Simulation summary

Task: estimate the PET-OMat-S (machine-learned potential) result for rocksalt cadmium(II) selenide.
Answer: volume per atom 23.7 Å³ per atom
When CdSe (P63mc) is measured, the volume is 28.05 Å³/atom (diffraction).

Task: estimate the vdW-DF2 result for tetragonal V8MoNbSi6 (I-42m).
Answer: volume per atom 14.4 Å³ per atom

Task: estimate the PET-OMat-S (machine-learned potential) result for tetragonal CrWO6 (P4/mmm).
Answer: volume per atom 13.7 Å³ per atom

Q: What does MACE-MPA-0+D3(BJ) (machine-learned potential) give for tetragonal TiHfSr2O6 (P4/mbm)?
A: The volume per atom is 12.8 Å³ per atom.

Q: What does DFT-PBEsol give for tetragonal W2CaBaO8 (I-4)?
A: The volume per atom is 14.7 Å³ per atom.

Task: estimate the AM05 result for cubic PbGe (F-43m).
Answer: volume per atom 32.5 Å³ per atom

Q: What does AM05 give for rocksalt strontium monosulfide?
A: The volume per atom is 27.0 Å³ per atom.
Measurements on it find a volume of 27.14 Å³/atom (diffraction).

Q: What does DFT-PBEsol give for monoclinic InPt4Sb (C2/m)?
A: The volume per atom is 19.0 Å³ per atom.

Task: estimate the DFT-PBE result for triclinic Sn2ZnMg3Ge2N8 (P1).
Answer: volume per atom 13.1 Å³ per atom

Task: estimate the DFT-PBE result for orthorhombic VLiCs2S4 (Fddd).
Answer: volume per atom 31.9 Å³ per atom
In experiments on it, the volume is 29.98 Å³/atom (diffraction).

Q: What does DFT-PBE give for trigonal Te (P3121)?
A: The volume per atom is 35.1 Å³ per atom.
As measured, it has a volume of 34.00 Å³/atom (diffraction).

Task: estimate the DFT-PBEsol result for monoclinic magnesium metagermanate (MgGeO3) (C2/m).
Answer: volume per atom 10.9 Å³ per atom
Experimentally, MgGeO3 (C2/c) has a volume of 10.88 Å³/atom (293 K, diffraction).